1. Bi2Co2TaSc (space group I-42d, tetragonal): r²SCAN cell volume per atom 19 Å³/atom
2. 2H-molybdenum(IV) selenide (space group P63/mmc, hexagonal): rev-vdW-DF2 cell volume per atom 21 Å³/atom
3. Sr3WO6 (tristrontium tungstate) (space group I41/a, tetragonal), no spin: r2SCAN+U cell volume per atom 14 Å³/atom
4. BF3 (boron(III) fluoride) (space group R-3c, rhombohedral): HSE06+D3 cell volume per atom 15 Å³/atom [observed: BF3 (P-1): volume = 14.54 Å³/atom (diffraction)]